Simulation summary

orthorhombic B8N7As (Fmm2) by HSE06@PBE -> computed smallest direct gap 2.954 eV
theophrastite (H2NiO2), +1.5% biaxial strain in the (0001) plane, other dimensions held by rev-vdW-DF2 -> largest atomic spin magnetic moment 1.590 μ_B, E_strained − E_unstrained 1.994 meV per atom, mean biaxial stress (tension positive) 3.445 GPa; vs measured: unstrained H2NiO2 (beta, brucite type, P-3m1): ordered moment = 2 μB (powder, for Ni, neutron diffraction)
tetragonal NaCuSe (P4/nmm), +0.8% biaxial strain in the (110) plane by PET-MAD-S 1.6+D3(BJ) (machine-learned potential) -> lowest optical phonon frequency at Γ (imaginary shown as negative) 65.92 1/cm
tetragonal indium orthoniobate (P-4m2), at 2 GPa by DFT (PBEsol) -> average volume per atom 11.0 Å³ per atom; vs measured: InNbO4 (P2/c) at ambient pressure: volume = 11.96 Å³/atom (diffraction)